DFT results

| formula | space group | system | method | remark | result | experimental value |
|---|---|---|---|---|---|---|
| LiAlC2O6 | R-3, No. 148 | - | HSE06 | - | computed energy gap 6.75 eV | - |
| CaScAs | P4/nmm, No. 129 | - | LDA | - | formation enthalpy -1.02 eV per atom | - |
| Hf3TaO | Pm-3m, No. 221 | - | r2SCAN+SOC | - | cell volume per atom 17.4 A^3/atom | - |
| SrMgC2O6 | R-3 | - | r2SCAN+D4 | - | low-frequency dielectric constant 8.8 | - |
| Hg3ZnS2Te2 | Pmm2, No. 25 | +2.4% (001) biaxial strain | r2SCAN+D3(BJ) | - | E(ε) − E(0) 4.403 meV atom⁻¹; average in-plane normal stress (+ tensile, − compressive) 1.025 GPa | - |
| TaGe | P-6m2, No. 187 | - | HSE06 | - | density of states within about 0.2 eV of the Fermi energy 0.322 states/eV per atom; mean Fermi speed 8.162 10⁵ m/s | - |
| Al7N3Sb4 | R3, No. 146 | - | PBEsol | doubtful | effective mass of electrons 0.11 m₀ | - |
| SnHfV2S8 | P2/m, No. 10 | lattice parameters set to SnHfNb2S8 values | r2SCAN+D3(BJ) | - | computed energy gap 0.00 eV | - |
| Mg2ZnO3 | P3m1, No. 156 | pressure: 3 GPa | r2SCAN | - | cell volume per atom 11.5 A^3/atom | - |
| MgCd2SeSTe | Cm, No. 8 | +2% (001) biaxial strain | PET-OMat-S+D3(BJ) (machine-learned potential) | without LO-TO splitting | highest-frequency Γ mode without LO–TO splitting 330 1/cm | - |
| KBaAs | F-43m | - | r2SCAN | without LO-TO splitting | highest-frequency Γ mode without LO–TO splitting 132 1/cm | - |
| Al5AsSb4 | R3m, No. 160 | pressure: 0.5 GPa | PBEsol | - | computed energy gap 0.41 eV | - |
| InGa2Zn | Pmmm, No. 47 | - | SevenNet-l3i5 (machine-learned potential) | doubtful: it relaxed to a cell whose proportions differ from the given one's by over 8%; without LO-TO splitting | highest-frequency Γ mode without LO–TO splitting 116 1/cm | - |
| NbIrP | P-62m, No. 189 | - | LDA | - | formation enthalpy -0.84 eV per atom | - |
| LaBN2 | R-3m, No. 166 | - | PBEsol | - | lowest ω_opt(Γ) (< 0 if imaginary) 204.5 1/cm; direction-averaged lattice contribution to the thermal conductivity at 300 K 16.59 W/m-K; lattice contribution to the thermal conductivity normal to the c axis at 300 K 15.81 W/m-K; lattice thermal conductivity (κ_xx + κ_yy + κ_zz)/3 at 300 K with one isotope per element 16.64 W/m-K; mean clamped-ion dielectric constant 4.887; long-wavelength index of refraction (isotropic average) 2.211 | - |
| LiO | P42/mnm | - | PET-OMat-S (machine-learned potential) | - | cell volume per atom 9.9 A^3/atom | LiO (P63/mmc): volume = 8.37 Å³/atom (diffraction) |
| CsNaMg2As2 | P4mm | - | PBEsol | - | computed direct band gap 0.850 eV | - |
| Mg2RuGa3 | R-3m, No. 166 | - | PET-OMat-S (machine-learned potential) | - | C44 59.95 GPa; Voigt-Reuss-Hill Poisson ratio ν_VRH 0.271; longitudinal wave velocity of the polycrystalline aggregate 5.249 km s⁻¹; v_t (polycrystal) 2.942 km s⁻¹; θ_D from the mean sound velocity 379.2 K | - |
| Ga2AsBi | R3m | - | HSE06 | - | computed energy gap 0.00 eV | - |
| ScAuTe2 | R-3m | - | r2SCAN0 | - | computed direct band gap 2.499 eV | - |
| Ba3CuN2O | P4/mmm | - | r2SCAN | - | density ρ 5.779 g/cm³; mean nearest-neighbour distance 2.311 Å; a-axis length 4.022 Å; lattice constant c 9.231 Å; mean bond length between the Cu site and its 2 nearest neighbours 1.790 Å | - |
| TaFePtPd | I-4m2, No. 119 | +2% (001) biaxial strain | HSEsol | - | net magnetic moment μ 0.54 μB per atom | - |
| TaB2 | P63/mmc | - | HSE06 | - | computed energy gap 0.00 eV | TaB2 (P6/mmm): band gap = 0 eV (metallic, no gap) |
| CsKTl2Pb2 | P4mm, No. 99 | - | LDA | - | lowest ω_opt(Γ) (< 0 if imaginary) 32.78 1/cm | - |